Computed values

TaCoW2 (space group F-43m), +3% biaxial strain in the (001) plane, other dimensions held by GGA-PBEsol (remark: not the ground state) => average nearest-neighbour interatomic distance 2.742 Å, shortest center-to-vertex distance in the W coordination polyhedron 2.742 Å, distance from tungsten to the furthest atom in its first coordination sphere 2.742 Å
NiWO4 (space group P2/c), spins alternating (001) planes by r²SCAN => maximum local spin moment 1.657 Bohr magnetons, relative energy E_rel (FM-initialized state taken as zero) -5.32 meV per Ni atom; vs lab value: NiWO4 (P2/c): ordered moment 2.25 μB (for Ni, by neutron diffraction, on a single crystal)
CdI2-type MgI2, under +1.12% shear between [1-100] and [11-20] by LDA => strain energy per atom 0.224 meV per atom, shearing stress (τ) 0.204 GPa
Ta5NbC6 (space group Pmmm, No. 47), (001) in-plane biaxial strain of -1.5% by CHGNet 0.3.0 (machine-learned potential) => average volume per atom 11.2 Å^3/atom
rock-salt YbTe by GGA-PBEsol (remark: without LO-TO splitting) => highest phonon wavenumber at q = 0 (without LO–TO splitting) 112 cm^-1; vs lab value: zone-centre TO phonon 98 cm⁻¹ (IR)
Ni2Ge (space group P63/mmc), on the lattice of Pd2Ge by GGA-PBEsol => DOS near E_F (about ±0.2 eV) 0.850 states/eV per atom, maximum local spin moment 0.000 Bohr magnetons
IrNiSi2 (space group Pmn2_1, No. 31), (001) in-plane biaxial strain of +3% by GGA-PBEsol => calculated band-gap energy 0.00 eV
CdZnSeS (space group Pmm2), -3% biaxial strain in the (001) plane by GGA-PBE => average volume per atom 24.1 Å^3/atom
ordered ZnS0.5Se0.5 (space group R3m, No. 160) by HSE06@PBE => calculated smallest valence-to-conduction band gap at the same k-point 2.598 eV
ScN (space group P63mc), on the lattice of GaN by GGA-PBE => calculated smallest valence-to-conduction band gap at the same k-point 3.028 eV; vs lab value: unstrained ScN (rock-salt, Fm-3m): smallest direct gap 2.1 eV
LuNiSn (space group Pnma, No. 62) by GGA-PBE => net magnetization 0.00 μB/atom
MgY2Te4 (space group P-6m2) by LDA => lowest q = 0 optical phonon frequency ν_opt (minus sign if imaginary) 26.62 cm^-1
IrLi3N (space group Pm-3m, No. 221) by SevenNet-0 (machine-learned potential) (remark: without LO-TO splitting) => highest phonon wavenumber at q = 0 (without LO–TO splitting) 806 cm^-1
Li3InN2 (space group I4_1/amd, No. 141) by PET-OMat-S+D3(BJ) (machine-learned potential) => E_form -0.27 eV per atom
Nb4AsP3 (space group C2) by GGA-PBE => a 4.776 Å, lattice parameter b 11.50 Å, lattice parameter c 4.776 Å, D_calc 6.831 g/cm^3, average nearest-neighbour interatomic distance 2.548 Å, β (conventional cell) 90.42 degrees
ZrN (space group P-6m2, No. 187) by GGA-PBE => average volume per atom 12.4 Å^3/atom; vs lab value: ZrN (Fm-3m): volume 11.99 Å³/atom (diffraction)
Ta2NbC3 (space group Immm, No. 71), under +5.4% shear between [100] and [010] by GGA-PBE => DOS near E_F (about ±0.2 eV) 0.322 states/eV per atom, strain energy per atom 17.45 meV per atom, shearing stress (τ) 9.307 GPa
Bi2Te2Se, sheet, +0.8% biaxial strain in its plane by MACE-MPA-0 (machine-learned potential) => strain energy per atom 0.901 meV per atom, average in-plane stress (tensile positive) 0.537 N/m
Nb (space group Im-3m) by r²SCAN => incompressibility 174 GPa; vs lab value: bulk modulus 169 GPa (bcc)
Cs2SeBr6 (space group Fm-3m, No. 225), ε_[111] = -1.2%, uniaxial by HSE06@PBE => calculated band-gap energy 2.49 eV
hexagonal GaN, uniaxial [1-100] strain of +2.4%, laterally clamped by HSE06@PBE => calculated smallest valence-to-conduction band gap at the same k-point 2.980 eV; vs lab value: unstrained GaN (wurtzite, P63mc): band gap 3.4 eV (optical)
K2TaNbO6 (space group Pmm2, No. 25) by GGA-PBE => average volume per atom 13.3 Å^3/atom
HfTi6N7 (space group I4/mmm), +2% biaxial strain in the (001) plane by r²SCAN => strain perpendicular to the (001) plane -0.891 %
WMoS2Te2, 2D form, +1.2% equibiaxial in-plane strain by r²SCAN => conduction band minimum below the vacuum level 4.06 eV
CdHg4ZnTe6 (space group Cm, No. 8) by PET-OMat-S (machine-learned potential) => average volume per atom 35.5 Å^3/atom
anti-K2NiF4-type Ca4Sb2O, (001) in-plane biaxial strain of +1.6% by GGA-PBEsol (remark: doubtful) => static dielectric constant κ 25.2
HfCrN2 (space group P-6m2, No. 187) by GGA-PBE => net magnetization 0.43 μB/atom
Ag3Cd3Sn2 (space group Pmm2, No. 25) by GGA-PBEsol => a 4.615 Å, lattice parameter b 5.952 Å, lattice parameter c 6.017 Å, D_calc 9.025 g/cm^3, average nearest-neighbour interatomic distance 2.902 Å, shortest center-to-vertex distance in the Sn coordination polyhedron 3.011 Å
Sn2GeSiO8 (space group I-4), +0.8% biaxial strain in the (110) plane by rigid-ion Morse (force field) => strain energy per atom 0.346 meV per atom, half-trace of the in-plane stress tensor (compression negative) 1.211 GPa
CoAuB2 (space group Amm2, No. 38) by GGA-PBEsol => DOS near E_F (about ±0.2 eV) 0.463 states/eV per atom, mean magnitude of the group velocity on the Fermi surface 2.914 10⁵ m/s
Sb2Te3, 2D form by HSEsol => calculated band-gap energy 0.95 eV
Hf3W3C5 (space group Cm, No. 8) by r²SCAN => shortest center-to-vertex distance in the W coordination polyhedron 2.066 Å, distance from tungsten to the furthest atom in its first coordination sphere 2.237 Å